First-principles data

According to r²SCAN, monoclinic Sr<sub>4</sub>GeTeI<sub>2</sub> in P2/m, No. 10 (+1.5% uniaxial strain along [100]) has a longest distance from I to its first shell of neighbours of 3.824 Å and a mean transverse strain of -0.363 %.
According to HSE, tetragonal RuO<sub>2</sub> in P4<sub>2</sub>/mnm, No. 136 (+1.5% biaxial strain in the (110) plane) has a lowest optical phonon at the zone centre (negative if imaginary) of 214.2 cm⁻¹.
At the PET-MAD-S 1.6 (machine-learned potential) level, Nb3V2Cr in Cmmm shows a volume of 15.5 Å³/atom.
At the GGA-PBEsol level, tetragonal AlGa<sub>2</sub>Hf in I4/mmm, No. 139 shows a resistivity times mean free path, ρλ (mean over directions) of 14.96 10⁻¹⁶ Ω m², a resistivity times mean free path, ρλ (in the basal plane) of 14.96 10⁻¹⁶ Ω m², a resistivity times mean free path, ρλ (along c) of 14.96 10⁻¹⁶ Ω m², a Poisson's ratio (Hill average) of 0.204, a longitudinal speed of sound in a polycrystal of 5.040 km/s and a transverse speed of sound in a polycrystal of 3.074 km/s.
At the rev-vdW-DF2 level, tetragonal AlTiHf<sub>2</sub> in P4/mmm, No. 123 shows a formation energy of -0.24 eV/atom.
According to HSE, tetragonal GaBiO<sub>2</sub>S in P4mm, No. 99 has a lattice constant a of 3.776 Å, a lattice constant c of 5.644 Å, a density of 7.074 g/cm³ and a mean distance to the nearest neighbour of 2.119 Å.
At the GGA-PBEsol level, monoclinic Fr<sub>3</sub>HBrCl in C2/m, No. 12 shows a shear modulus (Hill average) of 5.58 GPa, a Young's modulus (Hill average) of 14.28 GPa, a highest zone-centre vibration of the computed cell of 535.6 cm⁻¹, an energy of mixing from Fr3HCl2 and Fr3HBr2 in the P-3m1 structure of 2.688 meV/atom, a Poisson's ratio (Hill average) of 0.280 and a longitudinal speed of sound in a polycrystal of 1.876 km/s.
According to GGA-PBEsol, In3AlAs4 in Pm has a volume of 26.7 Å³/atom.
At the GGA-PBEsol level, orthorhombic Al<sub>2</sub>LiTi<sub>3</sub> in Cmmm, No. 65 (on the lattice of Ti3ZnAl2) shows an electron-phonon coupling constant λ of 0.388 and an electrons' mean free path at 300 K of 3.704 nm.
At the HSE level, trigonal AlCo<sub>2</sub>Si<sub>2</sub> in P-3m1, No. 164 shows a density of states within about 0.2 eV of the Fermi level of 0.209 states/eV per atom.
At the HSE level, Cd2Hg2SeTe3 in P3m1 (remark: doubtful: the gap is so narrow that the bands may be inverted) shows a mean electron effective mass of 0.04 m_e.
According to DFT-LDA, tetragonal NiCo<sub>2</sub>RuSi<sub>8</sub> in P4/mmm, No. 123 (+3% biaxial strain in the (001) plane, other dimensions held) has a density of states within about 0.4 eV of the Fermi level of 0.417 states/eV per atom.
According to HSE, monoclinic Co<sub>2</sub>SbAsO<sub>2</sub> in P2<sub>1</sub>, No. 4 has a lowest optical phonon at the zone centre (negative if imaginary) of 135.9 cm⁻¹.
At the GGA-PBEsol level, tetragonal HgHf<sub>5</sub> in P4/mmm, No. 123 shows a volume of 21.2 Å³/atom.
At the r2SCAN+D3(BJ) level, trigonal BiTeF in P3m1, No. 156 (-0.8% uniaxial strain along [11-20]) shows a volume of 24.8 Å³/atom.
At the PET-MAD-S 1.6 (machine-learned potential) level, Hg2SnGeAsP3 in P1 shows a bulk modulus of 65 GPa.
At the DFT-LDA level, TlPF6 in R-3m (+1.6% biaxial strain in the (0001) plane, other dimensions held) shows a calculated smallest direct gap of 5.973 eV.
According to DFT-LDA, monoclinic Ag<sub>2</sub>B<sub>2</sub>SSe<sub>3</sub> in C2, No. 5 has a volume of 17.3 Å³/atom.
At the PET-OMat-S (machine-learned potential) level, LiK2AgO2 in I4/mmm shows an elastic constant C44 of 7.58 GPa, a Poisson's ratio (Hill average) of 0.320, a longitudinal speed of sound in a polycrystal of 4.032 km/s, a transverse speed of sound in a polycrystal of 2.077 km/s and an elastic Debye temperature of 253.0 K.
According to r²SCAN, rhombohedral Ga<sub>2</sub>Se<sub>3</sub> in R-3c, No. 167 has a volume of 21.5 Å³/atom. When Ga2Se3 (Cc) is measured, the volume is 24.56 Å³/atom (diffraction).
According to PET-MAD-S 1.6 (machine-learned potential), PdPtH6 in R-3 has a volume of 8.4 Å³/atom.
According to PET-MAD-S 1.6 (machine-learned potential), CdZnSn in P63mc has a formation energy of 0.11 eV/atom.
According to HISS, monoclinic PtB in C2/m, No. 12 has a volume of 11.3 Å³/atom. Experimentally, PtB (P63/mmc) has a volume of 9.91 Å³/atom (diffraction).
At the MS-B86bl level, orthorhombic Si<sub>3</sub>C in Pmn2<sub>1</sub>, No. 31 (-0.5% biaxial strain in the (100) plane) shows a density of states within about 0.2 eV of the Fermi level of 0.059 states/eV per atom, an energy relative to the unstrained cell of 0.843 meV/atom and a mean in-plane stress, positive in tension of -1.758 GPa.
According to r²SCAN, SnHfZn2Mg2O8 in C2/m (remark: doubtful) has a hole mass (harmonic mean over directions) of 1.157 m_e.
At the optPBE-vdW level, cubic AuNiMg<sub>2</sub> in Fm-3m, No. 225 shows a density of states within about 0.2 eV of the Fermi level of 0.430 states/eV per atom and a mean Fermi velocity of 8.058 10⁵ m/s.
According to r²SCAN, monoclinic BiYK<sub>2</sub>SeS<sub>3</sub> in Pm, No. 6 has a volume of 27.4 Å³/atom.
According to r²SCAN, tetragonal AlGa<sub>2</sub>La<sub>2</sub>As<sub>5</sub> in I-4m2, No. 119 (remark: without LO-TO splitting) has a highest zone-center phonon frequency of 333 cm-1.
At the MACE-MPA-0 (machine-learned potential) level, tetragonal Al<sub>5</sub>PtCo<sub>4</sub> in P4/mmm, No. 123 (+2.25% shear strain between [110] and [001]) shows an energy relative to the unstrained cell of 2.261 meV/atom and a shear stress of 2.646 GPa.
At the r²SCAN level, Sn4SSe2Te in P4mm shows a lowest optical phonon at the zone centre (negative if imaginary) of -105.1 cm⁻¹.
At the GGA-PBEsol level, rhombohedral ZnPd<sub>3</sub>CuHf in R3m, No. 160 shows a lowest optical phonon at the zone centre (negative if imaginary) of -80.91 cm⁻¹.
According to r²SCAN, MnP-type WP (-1% uniaxial strain along [100]) has a phonon-limited resistivity at 300 K of 39.0 μΩ cm. When unstrained WP (orthorhombic MnP-type (B31), Pnma) is measured, the resistivity is 40 μΩ cm (single crystal, 295 K, four-probe resistivity).